Simulation summary

Formula; Space group; Case; Functional; Remark; Result; measured
CoZrH₃; Cmcm; spin polarization neglected; rev-vdW-DF2; -; "N(E) within ~0.2 eV of E_F 0.511 states/eV per atom; relative energy (reference: run with ferromagnetic initial moments) 0.42 meV per Co atom"; -
Al₂AsP; P3m1; -; GGA-PBEsol; -; "mass density 3.057 g/cm³; mean nearest-neighbor separation 2.397 Å; a-axis lattice constant 3.937 Å; c-axis lattice parameter 6.468 Å; average P-site bond length (4 nearest neighbors) 2.391 Å"; -
HfZrC₂; P4/mmm; -; LDA; -; N(E) within ~0.2 eV of E_F 0.133 states/eV per atom; -
Y₂GaVO₇; Cm; [010] axis strained by -2.25%, remaining dimensions unchanged; GGA-PBEsol; doubtful; directional harmonic mean hole mass ⟨1/m_h*⟩⁻¹ 4.044 m0; -
Cs2SnBr3I3; R3m; -1% biaxial strain in the (11-20) plane; r²SCAN; -; lattice strain Δd/d_0 of the (112̄0) planes 0.689 %; -
body-centered cubic Nb; -; -; MEAM (force field); -; "Hill-averaged shear modulus G_H 31.96 GPa; E_VRH 90.32 GPa; second-order elastic constant C11 243.1 GPa; second-order elastic constant C12 138.1 GPa; second-order elastic constant C44 22.66 GPa"; shear modulus = 37 GPa, Young's modulus = 103 GPa, C11 = 246.5 GPa (bcc, single crystal, 300 K, adiabatic), C12 = 139 GPa (bcc, single crystal), C44 = 28.7 GPa (single crystal, 300 K)
K₂AgAlCl₆; Fm3̄m; -0.8% equibiaxial strain in (001); GGA-PBE; -; "mass density 2.728 g/cm³; mean nearest-neighbor separation 2.625 Å; minimum first-shell coordination distance d_min of Ag 2.689 Å; longest Ag–neighbour distance in the first coordination sphere 2.762 Å; lattice strain Δd/d_0 of the (001) planes 0.797 %"; -
Pb₂STe; R3̄m; -; GGA-PBE; -; volume 31.0 A^3/atom; -
Au₂SO₄; -; two-dimensional crystal; r2SCAN+SOC; -; ionization potential 5.89 eV; -
AuLi2AsTe4; P-42m; -; r²SCAN; doubtful: it includes the strain energy of another functional's geometry; E_form -0.34 eV atom⁻¹; -
Ni₃Ag₃Sn₂; R3m; -; GGA-PBEsol; -; N(E) within ~0.2 eV of E_F 0.554 states/eV per atom; -
Hg₂STe; P3m1; using the Cd₂STe cell parameters; GGA-PBEsol; -; "mean nearest-neighbor separation 2.600 Å; average Hg-site bond length (4 nearest neighbors) 2.676 Å"; -
SnGe₂SiO₈; Pmmm; +1% [010] uniaxial strain; HSE06@PBE; -; calculated E_g^dir 2.905 eV; -
Fe₂Ru₃Ni₃; Pmmm; using the Fe₂Co₃Ni₃ cell parameters; GGA-PBEsol; -; net spin moment 0.66 μB/atom; -
Ba2Zr2Se3Te3; Amm2; -; LDA; -; N(E) within ~0.2 eV of E_F 0.238 states/eV per atom; -
CdCl2-type NiCl₂; R3̄m; -; rev-vdW-DF2; -; volume 19.5 A^3/atom; volume = 20.31 Å³/atom (diffraction)
Hf₄WSi₅; R3̄m; under 9 GPa; r²SCAN; -; N(E) within ~0.2 eV of E_F 0.235 states/eV per atom; -
SrCoSn₂O₆; C2/c; -; PBE+U; -; volume 13.8 A^3/atom; -
hcp Zn; P6₃/mmc; under 5 GPa; r²SCAN; -; "a-axis lattice constant 2.569 Å; c-axis lattice parameter 4.822 Å; mass density 7.879 g/cm³; mean nearest-neighbor separation 2.569 Å; minimum first-shell coordination distance d_min of Zn 2.569 Å; longest Zn–neighbour distance in the first coordination sphere 2.569 Å"; "Zn (distorted hcp, P63/mmc) at ambient pressure: density = 7.14 g/cm³ (298 K); Zn (hcp, P63/mmc) at ambient pressure: a = 2.664, c = 4.945 Å (298 K)"
LiEuPb; P6₃mc; -; PBE+U; -; maximum site-projected spin moment 6.770 Bohr magnetons; -
cubic SrHfO₃; -; -; GGA-PBE; -; volume 14.2 A^3/atom; -
TaW₅; Cmmm; -; GGA-PBE; -; N(E) within ~0.2 eV of E_F 0.387 states/eV per atom; -
PbBr2; Cmce; -; GW (G0W0@LDA); doubtful: a label or description may not fit the structure that was computed; calculated energy gap 3.76 eV; PbBr2 (Pnma): band gap = 4.23 eV (from exciton spectrum)
paraelectric LiNbO3; R-3c; at 4 GPa; GGA-PBE; doubtful; directional harmonic mean hole mass ⟨1/m_h*⟩⁻¹ 1.734 m0; -